Crystal, Symmetry, Functional, Remark, Result, observed
TaNb2B4, #71, "phonons alone in r²SCAN, at 300 K", -, mean free path of electrons at 300 K in r2SCAN 11.3 nm, -
ordered GeSe0.5S0.5, #11, r²SCAN+rVV10, -, volume 22.4 Å³ per atom, -
LiBiPd2O4, #129, Boltzmann equation in r²SCAN, -, "share of the lattice thermal conductivity that is tunnelling between modes at 300 K by the Boltzmann equation in r2SCAN 1.35 %; ratio of the best direction's lattice thermal conductivity to the worst's at 300 K by the Boltzmann equation in r2SCAN 2.23; lattice thermal conductivity in its worst direction at 300 K by the Boltzmann equation in r2SCAN 7.16 W/(m K); mean width of the phonons, as a share of their frequency, at 300 K by the Boltzmann equation in r2SCAN 0.76 %; mean lattice thermal conductivity at 300 K by the Boltzmann equation in r2SCAN 13.06 W/(m K)", -
SrSn(PO4)2, #15, an optimally tuned hybrid (PBE-based), -, tuned share of exact exchange at short range 36.6 %; spread of the Wannier function that it's tuned on 0.90 Å², -
FeIr4, I4/m, DFT (r2SCAN), -, density 19.76 g/cm³; energy above competing phases 19 meV/atom; cohesive energy 6.71 eV/atom; states at Fermi level 0.74 per eV per atom, -
Dy2TeS2, #62, "r²SCAN, on the structure from HSE06, of the electrons alone, at long wavelengths", -, refractive index in r2SCAN 2.975; birefringence in r2SCAN 0.206, -
β-B2O3, Cmc21, TASK, -, calculated excess of the least direct gap over the band gap in TASK 0.19 eV, -
Ba3SnN, #194, r²SCANh, the magnetic order is undecided, largest atomic moment 0.47 μB; magnetisation 0.06 T; lead of parallel spins over the best other order 5 meV per magnetic atom, -
CuAlSnS4, Imma, "strained cells' levels (r²SCAN, without spin-orbit coupling)", -, holes' deformation potential 0.9 eV, -
orthorhombic MgGeN2, #33, ensemble Monte Carlo (on r²SCAN's valleys corrected by HSE06), -, mean velocity of electrons over their first 50 nm at 300 kV/cm 2.72 10⁷ cm/s; drift velocity of electrons at 300 kV/cm 2.73 10⁷ cm/s, -
LuAlO3 perovskite, -, Boltzmann equation in r²SCAN, -, "share of the lattice thermal conductivity that is tunnelling between modes at 300 K by the Boltzmann equation in r2SCAN 4.65 %; ratio of the best direction's lattice thermal conductivity to the worst's at 300 K by the Boltzmann equation in r2SCAN 1.11; lattice thermal conductivity in its worst direction at 300 K by the Boltzmann equation in r2SCAN 10.33 W/(m K); mean width of the phonons, as a share of their frequency, at 300 K by the Boltzmann equation in r2SCAN 1.39 %; mean lattice thermal conductivity in r2SCAN at 300 K 11.08 W/(m K)", "thermal conductivity 11 W/(m K) (perovskite, single crystal, undoped, approximate literature average)"
Zn2TiO4, #95, the Bethe-Salpeter equation (on r²SCAN's bands), -, binding energy of the lowest singlet exciton by the Bethe-Salpeter equation 0.611 eV; height of the lowest singlet exciton above the lowest triplet 37.7 meV; best-polarised oscillator strength of the first bright exciton 0.7 per nm³; total oscillator strength of the first bright exciton 0.229 per nm³; separation of the lowest singlet from the first that isn't dark 0.000 meV; height of the first bright exciton above the lowest singlet 266 meV, -
(100) Gd3Ni6Si2 surface, #229, DFT (r2SCAN), -, surface energy 1.61 J/m², -
chalcopyrite BeSnAs2, -, "G0W0 from r²SCAN, with spin-orbit coupling where it matters, at 300 K", -, density-of-states mass of the electrons by G0W0 0.67 mₑ, -
AlGe2Sb, #122, hybrid DFT (HSE06), -, calculated least direct gap 0.97 eV, -
SrMg5Si2, #71, DFT (r2SCAN), -, "phonon-limited resistivity at 300 K along the best direction in r2SCAN, with any correction for spin-orbit coupling 40.38 μΩ cm", -
CaZn2N2, #164, DFT (r2SCAN), -, bulk modulus 135 GPa, -
AgGaSnS4, #82, r²SCANh, -, calculated least direct gap 2.64 eV; calculated band gap with spin-orbit coupling 2.56 eV; density 4.16 g/cm³; energy above competing phases 23 meV/atom, -
(102) CaMnSb2 surface, #129, DFT (r2SCAN), -, ionization energy 3.88 eV, -
NaLuCl4, #60, hybrid DFT (HSE06), -, calculated band gap 6.57 eV, -
Zn3TeSe2, Cc, "an optimally tuned hybrid (PBE-based, with a spin-orbit correction)", -, "calculated excess of the least direct gap over the band gap, by the optimally tuned hybrid 0.00 eV", -
(100) Sc3TaRu4 surface, #139, DFT (r2SCAN), -, work function 4.12 eV, -
Ba2MnTeO6, Fm-3m, r²SCAN+U, -, free path beyond which half of the heat is carried at 300 K by the Boltzmann equation in r2SCAN+U 22.7 nm; share of the heat-carrying phonons' scattering that is by four-phonon collisions at 300 K by the Boltzmann equation in r2SCAN+U 12.8 %; rise in the lattice thermal conductivity in r2SCAN+U at 300 K with one isotope of each element 0.78 %, -
Ti3GeO8, #215, DFT (r2SCAN), -, lattice thermal conductivity along a at 300 K by the Boltzmann equation in r2SCAN 3.35 W/(m K); lattice thermal conductivity along b at 300 K by the Boltzmann equation in r2SCAN 3.35 W/(m K); lattice thermal conductivity along c at 300 K by the Boltzmann equation in r2SCAN 3.35 W/(m K); free path beyond which half of the heat is carried at 300 K by the Boltzmann equation in r2SCAN 2.0 nm; mean lattice thermal conductivity with one isotope of each element at 300 K by the Boltzmann equation in r2SCAN 3.36 W/(m K); share of the heat-carrying phonons' scattering that is by four-phonon collisions at 300 K by the Boltzmann equation in r2SCAN 9.2 %, -
AgCu2NbSe4, #111, ensemble Monte Carlo (on r²SCAN's valleys corrected by HSE06), -, fall of the electrons' velocity between the field of its maximum and twice that field 13 %; maximum drift velocity of electrons 0.28 10⁷ cm/s; field at which electrons reach 90% of their maximum velocity 54 kV/cm; electron mobility along the field by Monte Carlo 71 cm²/(V s); mean energy of electrons at 100 kV/cm 0.129 eV; mean velocity of electrons over their first 50 nm at 100 kV/cm 0.31 10⁷ cm/s, -
FeSiB, #12, "r²SCAN, at 300 K with vibrations", -, volume at 300 K with vibrations by r2SCAN 10.10 Å³ per atom, -
θ-TaN, P-6m2, DFT (r2SCAN), -, volume 10.8 Å³ per atom, volume 10.78 Å³/atom (diffraction)
NiAsO3, #2, r²SCAN+U, -, largest atomic moment 1.70 μB; magnetisation 0.00 T; lead of parallel spins over the best other order -13 meV per magnetic atom, -
SbSiTe3, #148, a fit to the RPA's screening (on r²SCAN's bands), -, inverse range of the screening 1.13 Å⁻¹, -
Hg4BeSe5, #82, r²SCAN+rVV10, -, density 7.72 g/cm³; energy above competing phases 35 meV/atom; cohesive energy 2.39 eV/atom, -
In11S16, #115, r²SCAN+rVV10, -, density 4.63 g/cm³; energy above competing phases 16 meV/atom; cohesive energy 3.64 eV/atom; states at Fermi level 0.14 per eV per atom, -
double perovskite NiMnSc2O6, -, r²SCAN+U, -, formation energy -2.78 eV per atom, -